{"formula": "sodium lead oxide Na6PbO5", "sg": "I4mm, #107", "xc": "r²SCAN", "principal component of the electric field gradient at the lead site [×10²¹ V/m²]": 8.06, "EFG asymmetry (Pb)": 0.00}
{"formula": "potassium manganese sulfide K2MnS3", "sg": "Cmcm, #63", "xc": "r²SCAN+rVV10", "calculated band-gap energy [eV]": 0.00}
{"formula": "BaCaMg2In2 intermetallic", "sg": "P-3m1, #164", "xc": "r²SCAN", "Ba 5p orbital occupancy per atom": 6.0, "normalized first moment of the occupied Ba 5p projected density of states about EF [eV]": -14.09, "In 5s orbital occupancy per atom": 1.6, "normalized first moment of the occupied In 5s projected density of states about EF [eV]": -5.37, "In 5p orbital occupancy per atom": 3.6, "normalized first moment of the occupied In 5p projected density of states about EF [eV]": -1.35}
{"formula": "WMo3 intermetallic", "sg": "R-3m, #166", "xc": "r²SCAN", "lightness in the CIE L*a*b* color space": 81, "colour parameter a*": 1, "b* value": 0.00, "C*": 1}
{"formula": "BeAt2O6", "sg": "P21", "xc": "r²SCAN", "mean Be Bader volume [Å^3]": 1.4, "mean At Bader volume [Å^3]": 16.9, "mean O Bader volume [Å^3]": 14.7}
{"formula": "Sc5Co4Pt intermetallic", "sg": "P4/mmm, #123", "xc": "r²SCAN", "real relative permittivity (n² − k²) at 633 nm": 5.5, "imaginary part of the relative permittivity at 633 nm": 16}
{"formula": "double perovskite MgO6ReSr2", "xc": "r²SCAN", "mass density [g cm⁻³]": 6.54}
{"formula": "Ga2Ge2O7", "sg": "P21/c, #14", "xc": "r²SCAN", "energy separation between the two highest valence bands [eV]": 0.00}
{"formula": "BaLa5S6", "sg": "C2/m", "xc": "r²SCAN+rVV10", "B0 [GPa]": 80}
{"formula": "strontium tin antimonide SrSn3Sb4", "sg": "Pnma, #62", "xc": "r²SCAN+rVV10", "remark": "metallic, and in good metals electrons carry most of the heat", "K/μ": 1.56, "longitudinal wave speed cL [km/s]": 3.28, "transverse elastic wave velocity vt [km/s]": 1.93, "mean acoustic wave velocity [km/s]": 2.14, "θ_Debye [K]": 200, "theoretical minimum κL [W m⁻¹ K⁻¹]": 0.39}
{"formula": "MnNi6Ge", "sg": "P4/mmm", "xc": "r²SCAN", "Im ε_inter at ħω = 3 eV": 13, "Im ε_inter at ħω = 5 eV": 7.5}
{"formula": "ThRh2 intermetallic", "sg": "P63/mmc, #194", "xc": "r²SCAN", "mean atomic volume [Å^3/atom]": 18.9, "experiment": "volume = 18.09 Å³/atom (diffraction)"}
{"formula": "PuGa intermetallic", "sg": "Immm, #71", "xc": "r²SCAN", "Fermi-level density of states [per eV per atom]": 1.24}
{"formula": "cerium plutonium oxide CePuO5", "sg": "C2/c, #15", "xc": "r²SCAN+U", "Ce 5d orbital occupancy per atom": 1.3, "mean energy of the filled cerium 5d states measured from the valence band edge [eV]": -3.16, "Ce 4f orbital occupancy per atom": 0.8, "mean energy of the filled cerium 4f states measured from the valence band edge [eV]": -1.82, "Pu 6d orbital occupancy per atom": 1.5, "mean energy of the filled plutonium 6d states measured from the valence band edge [eV]": -3.77}
{"formula": "barium lanthanum manganese hydride BaLaMnH6", "sg": "F-43m, #216", "xc": "r²SCAN", "mean atomic volume [Å^3/atom]": 12.1}
{"formula": "rubidium sodium lead oxide RbNaPbO3", "sg": "C2/c, #15", "xc": "r²SCAN", "mh* (12° from c*) [m0]": 2.4, "hole effective mass mh* at 12° from [100] [m0]": 5.3}